DFT results

Q: What does DFT-r2SCAN give for AlGa₅Zn₆ (#12)?
A: The computed electronic band gap is 0.0 eV.

Q: What does r²SCAN+rVV10 give for Ba₃PtSb₂ (#62)?
A: The average Ba Bader charge is 1.23 e, the average Pt Bader charge is -1.16 e and the average Sb Bader charge is -1.27 e.

Task: estimate the DFT-r2SCAN result for CuZr2S4 (Fd-3m).
Answer: main component V_zz of the EFG tensor at Cu 0.00 ×10²¹ V/m², main component V_zz of the EFG tensor at Zr 2.01 ×10²¹ V/m², EFG asymmetry parameter η at the Zr site 0.00, absolute value of eQV_zz/h at the zirconium nucleus 8.55 MHz, Zr NQR frequency ν_NQR (highest line) 2.57 MHz and main component V_zz of the EFG tensor at S 2.71 ×10²¹ V/m²

Task: estimate the r²SCAN+U+rVV10 result for CaCl₈Co₂Cs (#2).
Answer: energy above the hull (EAH) 78 meV/atom and mass density 2.92 g/cm^3

Task: estimate the DFT-r2SCAN result for Y2InNpO8 (Cmmm).
Answer: m_e*[010] 44 m_0

Task: estimate the r²SCAN+rVV10 shifted to the HSE06 gap result for Ca₂CeLiTe₄ (#10).
Answer: principal refractive index at 589 nm (46° from a) 2.69, index of refraction along b at a wavelength of 589 nm 2.72 and refractive index (589 nm, 27° from c) 2.78

Q: What does r²SCAN+rVV10 give for C5H12CdCl3N (Cc)?
A: The average N Bader charge is -1.11 e, the average H Bader charge is 0.14 e, the average Cd Bader charge is 1.20 e, the average C Bader charge is 0.06 e and the average Cl Bader charge is -0.67 e.

Task: estimate the DFT-r2SCAN result for GeLa₂Sn (#11).
Answer: imaginary part of the interband dielectric function at 3 eV 15 and imaginary part of the interband dielectric function at 5 eV 8.2

Q: What does DFT-r2SCAN give for Ba₂Mg₅Sn₃ (#72)?
A: The ω_p is 2.20 eV, the Fermi-surface rms average of v_F is 4.57 ×10⁵ m/s, the ρλ is 51.3 ×10⁻¹⁶ Ω m², the plasma frequency along the direction where it is lowest is 1.53 eV, the largest intraband plasma frequency is 2.88 eV and the electrical resistivity times electron mean free path (ρ·λ) for transport along the best axis is 34.9 ×10⁻¹⁶ Ω m².

Task: estimate the DFT-r2SCAN result for Fe₁₅GaGe₄ (#123).
Answer: DOS at E_F 0.38 per eV per atom

Q: What does DFT-r2SCAN give for Au₂S₂Sc₇ (#44)?
A: The average Sc Bader charge is 1.36 e, the average Au Bader charge is -2.93 e and the average S Bader charge is -1.76 e.

Task: estimate the r²SCAN+U result for LaO₆PuRb₂ (#225).
Answer: magnetization M 0.0 μB/atom

Q: What does DFT-r2SCAN give for Cr₂O₇Zn (#4)?
A: The computed direct band gap is 2.72 eV.

Task: estimate the DFT-r2SCAN result for Cs5PuO6 (C2/m).
Answer: VB effective density of states at 300 K 1.6e+20 cm^-3, valence-band separation E_v1 − E_v2 within the VBM spin channel 0.00 eV and E_VBM − E_VBM(opposite spin) 0.04 eV

Task: estimate the DFT-r2SCAN result for Ca₂LaPtSr (#123).
Answer: main component V_zz of the EFG tensor at Sr 1.37 ×10²¹ V/m², EFG asymmetry parameter η at the Sr site 0.00, absolute value of eQV_zz/h at the strontium nucleus 10.1 MHz, Sr NQR frequency ν_NQR (highest line) 1.68 MHz, main component V_zz of the EFG tensor at Ca -5.13 ×10²¹ V/m² and EFG asymmetry parameter η at the Ca site 0.08

Task: estimate the DFT-HSE06 result for HgI₂Sr (#166).
Answer: computed electronic band gap 3.9 eV

Q: What does DFT-r2SCAN give for Fe₃N₅Sr₃ (#2)?
A: The elastic constant C45 is -0.2 GPa, the elastic constant C46 is -11.3 GPa and the elastic constant C56 is -9.2 GPa.

Q: What does r²SCAN+rVV10 give for AuBiS₂ (#166)?
A: The main component V_zz of the EFG tensor at Bi is 4.09 ×10²¹ V/m², the EFG asymmetry parameter η at the Bi site is 0.00, the absolute value of eQV_zz/h at the bismuth nucleus is 41.8 MHz, the Bi NQR frequency ν_NQR (highest line) is 6.96 MHz, the main component V_zz of the EFG tensor at S is 4.16 ×10²¹ V/m² and the EFG asymmetry parameter η at the S site is 0.00.

Task: estimate the DFT-r2SCAN result for Y2Ge2Bi (P4/mbm).
Answer: dip position in the reflection spectrum 440 nm and minimum reflectance of the dip 46 %

Q: What does r²SCAN+rVV10 give for Ce₂Rb₃S₆Sn (#12)?
A: The volume per atom is 29 A^3/atom.

Task: estimate the DFT-r2SCAN result for BiO₆PdSb (#149).
Answer: average Bi Bader charge 2.13 e, average Pd Bader charge 1.53 e, average Sb Bader charge 3.02 e and average O Bader charge -1.11 e

Task: estimate the DFT-r2SCAN result for Rh2Pd (P-3m1).
Answer: absorption cross section per particle volume (C_abs/V) for a small sphere immersed in water, 400 to 700 nm 7.7 μm²/μm³ and absorption cross section per particle volume (C_abs/V) for a small sphere immersed in water, 700 to 1350 nm 1.5 μm²/μm³

Task: estimate the DFT-r2SCAN result for Al₇Au₃Gd (#167).
Answer: volume per atom 18 A^3/atom
In experiments on it, the volume is 17.76 Å³/atom (diffraction).

Q: What does DFT-r2SCAN give for CoNiPd₄ (#65)?
A: The Co-3d N(E_F) per eV per Co atom is 0.89, the Ni-3d N(E_F) per eV per Ni atom is 1.48 and the Pd-4d N(E_F) per eV per Pd atom is 0.49.